First-principles data

We ran rVV10 on WMo₂Se₂Te₄ [P3m1] (biaxially strained by -2% in the (0001) plane) (remark: without LO-TO splitting) and found that its highest phonon wavenumber at q = 0 (without LO–TO splitting) is 280 cm-1.

When AlIn5As6 [P-31m] is calculated with MS1, the density of states N(E) averaged over approximately EF ± 0.4 eV is 0.406 states/eV per atom and the mixing enthalpy with respect to P63/mmc AlAs and P63/mmc InAs is 22.17 meV atom⁻¹.

When InAl₃As₂Sb₂ [R3m] (pressurized to 6 GPa) is calculated with HSE06, the length of lattice vector a is 4.147 Å, the c is 40.72 Å, the ρ_calc is 4.839 g cm⁻³, the average nearest-neighbor distance ⟨dNN⟩ is 2.501 Å, the min. As–1NN distance is 2.391 Å and the largest As–ligand distance in the first coordination shell is 2.584 Å.

We ran PBEsol on Ag₂CuAl₃ [P3̄m1] (with the lattice vectors of Pd₂CuAl₃) and found that its density of states N(E) averaged over approximately EF ± 0.2 eV is 0.324 states/eV per atom, its orientationally averaged unscreened plasma frequency is 6.506 eV, its in-plane Drude plasma frequency is 6.530 eV, its ħω_p,c is 6.457 eV, its ρ0λ averaged over transport directions is 10.62 10⁻¹⁶ Ω m² and its basal-plane ρλ is 10.49 10⁻¹⁶ Ω m².

We ran HSE06 on Ta₂PdSi₂ [Immm] (with the lattice vectors of Zr₂PdSi₂) and found that its min. optical phonon freq. at Γ (imag. as negative) is 20.41 cm-1.

When MgO (Fm-3m) is measured, the volume is 9.35 Å³/atom (300 K, diffraction). When NiAs-type MgO [P6₃/mmc] is calculated with rigid-ion Morse (force field), the volume is 9.7 Å³/atom.

We ran LDA on anhydrite (CaSO₄) [Cmcm] (+1.6% [100] uniaxial strain) and found that its E_strain is 1.391 meV atom⁻¹ and its uniaxial normal stress (compression negative) is 2.169 GPa.

We ran PBEsol on VPd₇ [I4/mmm] and found that its bulk modulus B is 211 GPa.

We ran BEEF-vdW on W₃Pt [P2/m] and found that its density of states N(E) averaged over approximately EF ± 0.4 eV is 0.773 states/eV per atom.

We ran PBEsol on HSE06 bands + spin-orbit coupling on AlBAs₂ [P4̄m2] (+1.6% [001] uniaxial strain) and found that its isotropic average of the electron mobility at T = 300 K is 238.2 cm2/V·s, its electron mobility parallel to the applied stress at 300 K is 319.1 cm2/V·s, its average electron mobility perpendicular to the stress at 300 K is 197.8 cm2/V·s, its hole mobility μh at 300 K (averaged over directions) is 962.6 cm2/V·s and its average hole mobility perpendicular to the stress at 300 K is 1025 cm2/V·s.

We ran r2SCAN on TiPt5 [Cmmm] and found that its volume is 15.1 Å³/atom.

When LiSnBr₃ [P2₁/m] is calculated with r2SCAN, the volume is 32.2 Å³/atom.